compound & space group & case & theory & remark & result & measured \\
\hline
InS & P6$_{3}$/mmc & freestanding sheet, 2 ML & PBE0@PBE & - & electron affinity 4.14 eV & - \\
PbCdSnTe3 & P3m1 & neutral Pb interstitial, 24-atom cell, from the pure elements & PET-OMat-S (machine-learned potential) & - & defect formation energy 1.01 eV & - \\
Mo$_{6}$SnS$_{8}$ & R$\bar{3}$ & Cl replacing S (3-fold site), 1 out of 16 & PBE & doubtful & electronic DOS in a window of about ±0.4 eV centered on the Fermi energy 0.413 states/eV per atom & - \\
HfO2 & - & neutral O vacancy in a sheet, 36-atom cell & HSE06 & - & calculated largest E$_{g}$ near the Fermi energy 3.780 eV; calculated ε(lowest unoccupied) − ε(highest occupied) 2.265 eV & - \\
Si$_{2}$GeN$_{4}$ (010) & P2$_{1}$/m & 5.9 Å thick & HSE06 & - & calculated smallest valence-to-conduction band gap at the same k-point 2.939 eV & - \\
Ti$_{2}$Ta$_{2}$NbVC$_{6}$ & Amm2 & neutral vacancy on the C sublattice (site 2 of 6), supercell size: 24 atoms & PBEsol & doubtful: it relaxed to a cell whose proportions differ from the given one's by over 8% & electronic DOS in a window of about ±0.4 eV centered on the Fermi energy 0.360 states/eV per atom & - \\
NiP3 & Im-3 & - & LDA & - & electronic DOS in a window of about ±0.4 eV centered on the Fermi energy 0.413 states/eV per atom & - \\
ordered Cd$_{0.4}$Zn$_{0.6}$S$_{0.6}$Te$_{0.4}$ & R3m & Cl replacing Te (site 2 of 2), 1 out of 8 & r2SCAN & doubtful & substitutional energy 0.50 eV & - \\
AgCuGa$_{2}$O$_{4}$ (11$\bar{2}$0) & P$\bar{6}$m2 & 6.0 Å thick & SCAN & - & VBM depth below vacuum 4.93 eV & - \\
Sn3PbSeS3 & P4/mmm & - & PET-MAD-S 1.6 (machine-learned potential) & - & Θ$_{D}$ (elastic) 242.6 K & - \\
AlAs & - & neutral vacancy on the As sublattice, supercell size: 54 atoms & PBE & - & mean outward NN displacement Δr around the defect -0.196 Å; largest atomic shift in the host crystal 0.196 Å & - \\
YNi$_{2}$Ge$_{2}$ (100) & I4/mmm & 4.1 Å thick & LDA & - & electronic DOS in a window of about ±0.2 eV centered on the Fermi energy 0.657 states/eV per atom & - \\
Cr2PAs & Pmn21 & (100) surface, 7.8 Å film & PBEsol & doubtful & surface formation energy 2.15 J/m2 & - \\
TlTaS3 & Pnma & - & PBEsol & - & calculated E$_{g}$ 0.19 eV & band gap = 0.78 eV (chain structure of edge-sharing double octahedra, powder, optical measurement) \\
zinc-blende MgSe & F-43m & (110) surface, 16.8 Å film & PBEsol & - & electron affinity 3.65 eV & - \\
ordered GaP$_{0.25}$As$_{0.75}$ (010) & Cm & 10.1 Å thick & LDA & - & electron affinity 4.29 eV & - \\
Na$_{2}$CdSi (110) & F$\bar{4}$3m & 9.9 Å thick & PBE & - & calculated E$_{g}$ 0.00 eV & - \\
h-ZrRuP & P$\bar{6}$2m & - & rSCAN & - & calculated E$_{g}$ 0.00 eV & band gap = 0 eV (hexagonal ZrRuSi type (ordered Fe2P), a metal, no gap) \\
wurtzite ZnSe (10$\bar{1}$0) & P6$_{3}$mc & 3.4 Å thick & PBEsol & - & electron affinity 3.43 eV & ZnSe (F-43m): electron affinity = 4.09 eV (approximate value) \\
antifluorite Li2S & Fm-3m & (111) surface, 13.2 Å film & PBE & - & calculated smallest valence-to-conduction band gap at the same k-point 3.570 eV & - \\
KO3Br & R3m & (11-20) surface, 11.8 Å film & PBEsol & - & nearest-neighbor distance averaged over all atoms 1.886 Å; film thickness (nucleus to nucleus) 10.77 Å; minimum distance between any two atoms 1.665 Å & - \\
ordered Hf$_{0.25}$Zr$_{0.25}$Ti$_{0.5}$Si & Pm & - & PBEsol & - & electronic DOS in a window of about ±0.4 eV centered on the Fermi energy 0.379 states/eV per atom & - \\
chalcopyrite ZnGeP$_{2}$ & I$\bar{4}$2d & neutral vacancy on the Ge sublattice, supercell size: 32 atoms & PBE & - & mean outward NN displacement Δr around the defect -0.117 Å; largest atomic shift in the host crystal 0.122 Å & - \\
Al$_{2}$GaNb$_{3}$N$_{8}$ & Pm & - & rev-vdW-DF2 & - & conduction-band effective mass 1.03 m_0 & - \\
Ni & - & - & PW91 & - & electronic DOS in a window of about ±0.2 eV centered on the Fermi energy 1.582 states/eV per atom; mean carrier speed at the Fermi energy 2.966 10⁵ m/s; spin polarisation in the vicinity of the Fermi level -79.03 %; maximum spin magnetic moment on a single atom 0.689 μB & ordered moment = 0.6 μB (fcc, for Ni, 0 K, neutron diffraction) \\
SnO$_{2}$ (100) & I4/m & 5.4 Å thick & PBE & - & calculated smallest valence-to-conduction band gap at the same k-point 0.465 eV & bulk SnO2 (P42/mnm): band gap = 3.5 eV (approximate) \\
ordered Si$_{0.375}$Ge$_{0.625}$ & Cm & - & r2SCAN & - & ΔE$_{f}$ 0.09 eV atom⁻¹ & - \\
ordered W$_{0.5}$Mo$_{0.5}$GeSi (010) & Amm2 & 7.0 Å thick & MACE-MPA-0 (machine-learned potential) & - & surface formation energy 1.63 J/m2 & - \\
beta-NaS & P6$_{3}$/mmc & - & PBE & - & volume per atom 22.6 Å³/atom & NaS (R-3m): volume = 26.23 Å³/atom (diffraction) \\
211 MAX phase V$_{2}$AlC & - & B replacing C, 1 out of 8 & LDA & - & electronic DOS in a window of about ±0.4 eV centered on the Fermi energy 0.544 states/eV per atom & - \\
MnFe2Co & Imm2 & - & PBE & - & electronic DOS in a window of about ±0.2 eV centered on the Fermi energy 0.984 states/eV per atom; mean carrier speed at the Fermi energy 2.634 10⁵ m/s; spin polarisation in the vicinity of the Fermi level 32.22 %; maximum spin magnetic moment on a single atom 2.378 μB & - \\
Y$_{4}$CaCdSe$_{8}$ & F$\bar{4}$3m & - & LDA & - & ΔE$_{f}$ -1.69 eV atom⁻¹ & - \\